First-principles data

With GGA-PBEsol, we obtain for orthorhombic ReW (Cmmm, orthorhombic) (biaxially strained by +1% in the (100) plane) a volume per atom of 15.3 A^3/atom. With vdW-DF2, we obtain for ScAlN2 (P3m1) a volume per atom of 13.2 A^3/atom. Calculations on tetragonal perovskite strontium hafnate with MACE-MPA-0 (machine-learned potential) yield a volume per atom of 13.9 A^3/atom. Experimentally, unstrained Sc2O3 (Ia-3) has a volume of 11.80 Å³/atom (diffraction). Calculations on rhombohedral Sc$_2$O$_3$ (scandia) (R$\bar{3}$c, rhombohedral) (-1% [0001] uniaxial strain) with rigid-ion Morse (force field) yield a volume per atom of 11.7 A^3/atom. With rigid-ion Morse (force field), we obtain for rhombohedral ordered Ti$_{0.5}$Zr$_{0.5}$O$_2$ (R$\bar{3}$m, rhombohedral) (under an applied pressure of 9 GPa) a volume per atom of 10.2 A^3/atom. With SevenNet-l3i5 (machine-learned potential), we obtain for rhombohedral ordered Sn$_{0.2}$Si$_{0.3}$Ge$_{0.5}$ (R3m, rhombohedral) (-4.5% [1$\bar{1}$00] uniaxial strain) a volume per atom of 24.3 A^3/atom. Calculations on trigonal ordered CdSe$_{0.75}$Te$_{0.25}$ (P3m1, trigonal) with GGA-PBEsol yield a volume per atom of 29.7 A^3/atom. With vdW-DF-cx, we obtain for orthorhombic Sn$_2$ZrPb$_3$O$_9$ (Pmm2, orthorhombic) a volume per atom of 14.3 A^3/atom. Calculations on Ti3W3Al2C4 (P-3m1) (-2.25% biaxial strain in the (10-10) plane) with PET-MAD-S 1.6 (machine-learned potential) yield a volume per atom of 12.0 A^3/atom. As measured, unstrained SnF2 (P212121) has a volume of 18.11 Å³/atom (diffraction). Calculations on SnF2 (P41212) (+2% biaxial strain in the (110) plane) with GGA-PBE yield a volume per atom of 20.8 A^3/atom. With rev-vdW-DF2, we obtain for orthorhombic ordered PbS$_{0.25}$Se$_{0.5}$Te$_{0.25}$ (Pmm2, orthorhombic) (biaxially strained by -3% in the (001) plane) a volume per atom of 29.1 A^3/atom. Calculations on trigonal Ag$_2$BiAsSnS$_6$ (P312, trigonal) with DFT-LDA yield a volume per atom of 20.6 A^3/atom.